First-principles data

r2SCAN+D3(BJ) predicts that Mo3S2Se4 in Cm ((001) plane strained biaxially by +0.75%) has an a-axis lattice constant of 12.98 Å, a cell length b of 3.284 Å, a lattice parameter c of 9.884 Å, a density of 6.225 g/cm³, an average distance from each atom to its closest neighbor of 2.456 Å and a minimum distance from Se to its nearest neighbors of 2.519 Å. GGA-PBEsol gives manganese dihydride (MnH2) in I4/mmm (remark: not the ground state) an a-axis lattice constant of 2.901 Å, a lattice parameter c of 4.042 Å, a density of 5.560 g/cm³, an average distance from each atom to its closest neighbor of 1.768 Å, a minimum distance from H to its nearest neighbors of 1.768 Å and a longest H bond length in the first coordination shell of 1.768 Å. r²SCAN predicts that TcCuF6 in R-3 ((0001) plane strained biaxially by +0.75%) has an a-axis lattice constant of 4.955 Å, a lattice parameter c of 13.83 Å, a density of 4.667 g/cm³, an average distance from each atom to its closest neighbor of 1.930 Å, a minimum distance from F to its nearest neighbors of 1.914 Å and a longest F bond length in the first coordination shell of 2.045 Å. r²SCAN gives CuMnO2 in P-1 ((001) plane strained biaxially by -2%) an a-axis lattice constant of 2.821 Å, a cell length b of 3.067 Å, a lattice parameter c of 5.940 Å, a density of 5.612 g/cm³, an average distance from each atom to its closest neighbor of 1.855 Å and a minimum distance from Mn to its nearest neighbors of 1.912 Å. As measured, CuMnO2 (triclinic distorted delafossite, C-1 setting, P-1) has a = 5.575, b = 2.88, c = 5.893 Å (2 K, neutron powder diffraction, on the paper's own axes). As measured, unstrained CuMnO2 (crednerite, C2/m) has a density of 5.46 g/cm³ (calculated from X-ray cell). r²SCAN predicts that Ti4NiAg in P4/mmm has an a-axis lattice constant of 2.970 Å, a lattice parameter c of 10.74 Å, a density of 6.277 g/cm³, an average distance from each atom to its closest neighbor of 2.713 Å, a minimum distance from Ti to its nearest neighbors of 2.600 Å and a longest Ti bond length in the first coordination shell of 3.066 Å. r²SCAN predicts that Y6As5S in C2/m ((001) plane strained biaxially by +3%) has an a-axis lattice constant of 7.289 Å, a cell length b of 12.62 Å, a lattice parameter c of 6.964 Å, a density of 5.199 g/cm³, an average distance from each atom to its closest neighbor of 2.920 Å and a minimum distance from Y to its nearest neighbors of 2.911 Å. r²SCAN gives Sr2IrGa2 in C2/m an a-axis lattice constant of 11.71 Å, a cell length b of 4.378 Å, a lattice parameter c of 11.24 Å, a density of 6.568 g/cm³, an average distance from each atom to its closest neighbor of 2.803 Å and a lattice parameter β (conventional cell) of 117.3 deg. r²SCAN predicts that NbPt5Zn2 in I4/mmm ((001) plane strained biaxially by -2%) has an a-axis lattice constant of 3.886 Å, a lattice parameter c of 15.64 Å, a density of 16.85 g/cm³, an average distance from each atom to its closest neighbor of 2.691 Å, a minimum distance from Zn to its nearest neighbors of 2.672 Å and a longest Zn bond length in the first coordination shell of 2.765 Å.